Simulation summary

[DFT (PBEsol)] B2 MgAg, under 6 GPa: cell length a = 3.206 Å, calculated density = 6.663 g/cm^3, avg. NN distance rNN = 2.776 Å, min. Mg–1NN distance = 2.776 Å, d_max from Mg to its first coordination shell = 2.776 Å, volume change = -6.684 %; vs measured: MgAg (beta', Pm-3m) at ambient pressure: density 6.033 g/cm³ (single crystal, 300 K); MgAg (Pm-3m) at ambient pressure: a = 3.23 Å (diffraction)
[MACE-MPA-0 (machine-learned potential)] scandium orthoniobate in P-4m2, under 4 GPa: mean atomic volume = 10.6 Å3/atom